How well do first-principles methods describe r-BS?

Bulk modulus: experiment: 42.2 GPa (rhombohedral r-BS, powder, 300 K, synchrotron X-ray diffraction in diamond anvil cell) | calculated: r2SCAN 45 GPa; r2SCAN+rVV10 59.8 GPa
Lattice constant a: experiment: 3.059 Å (rhombohedral r-BS, hexagonal setting, powder X-ray diffraction) | calculated: r2SCAN+rVV10 3.048 Å; r2SCAN+D3(BJ) 3.043 Å
Highest zone-center phonon (calculated without LO-TO splitting): experiment: 1047 cm⁻¹ (rhombohedral, gamma-GaS type, powder, 300 K, Raman spectroscopy); 1041 cm⁻¹ (rhombohedral layered r-BS, powder, Raman scattering) | calculated: r2SCAN+rVV10 1046 cm⁻¹; r2SCAN+D3(BJ) 1050 cm⁻¹; rev-vdW-DF2 1031 cm⁻¹
Lattice constant c: experiment: 20.371 Å (rhombohedral r-BS, hexagonal setting, powder X-ray diffraction) | calculated: r2SCAN+rVV10 20.38 Å; r2SCAN+D3(BJ) 20.23 Å
Band gap: experiment: 3.1 eV (optical gap, rhombohedral (r-BS), powder, absorption onset at 400 nm, p-type, UV-vis absorption) | calculated: HSE06 2.95 eV; r2SCAN+D3(BJ) 2.21 eV; SG4 1.78 eV; GW (G0W0@r2SCAN) 3.44 eV; r2SCAN+D4 2.25 eV; optB88-vdW 2.07 eV; r2SCAN 2.56 eV; HSE06+D3 2.78 eV; vdW-DF-cx 1.94 eV; LDA 1.75 eV; TASK 2.60 eV; PBE0 3.67 eV; mTASK 2.94 eV; HSE06+D3(BJ) 2.90 eV